Calculated properties

DFT-r2SCAN predicts that Cu2GeS3 (space group Imm2) has a mean atomic volume of 18.3 Å³/atom.
HSE06+D3 predicts that SiGeCl4 (space group Pmn21) (+2% biaxial strain in the (100) plane) has a mean atomic volume of 31.6 Å³/atom.
HISS predicts that FeAu3 (space group I4/mmm) has a magnetic moment per atom of 0.91 μB per atom. As measured, FeAu3 (alloy, Fm-3m) has a saturation moment per atom of 0.725 μB.
DFT-HSE06 predicts that HfIrPdIn (space group F-43m) (remark: without LO-TO splitting) has a highest optical phonon frequency at Γ of 160 cm⁻¹.
DFT-PBEsol gives YPt2Al3 (space group P6/mmm) a bulk resistivity × MFP, basal plane of 13.03 10⁻¹⁶ Ω m², an out-of-plane (c-axis) ρλ product of 13.78 10⁻¹⁶ Ω m², a VRH Poisson's ratio of 0.272, a v_L (polycrystal) of 5.189 km s⁻¹, a shear sound speed (polycrystalline) of 2.905 km s⁻¹ and a Debye temperature Θ_D from the average sound velocity of 372.8 K.
SevenNet-0 (machine-learned potential) gives K4H3F (space group I4/mmm) a min. optical phonon freq. at Γ (imag. as negative) of 82.93 cm⁻¹.
r2SCAN+rVV10 gives ZrPtSe2Te2 (space group C2/m) a mean atomic volume of 25.3 Å³/atom.
DFT (LDA) gives Mg2Sc6C (space group Fm-3m) a mean atomic volume of 20.4 Å³/atom.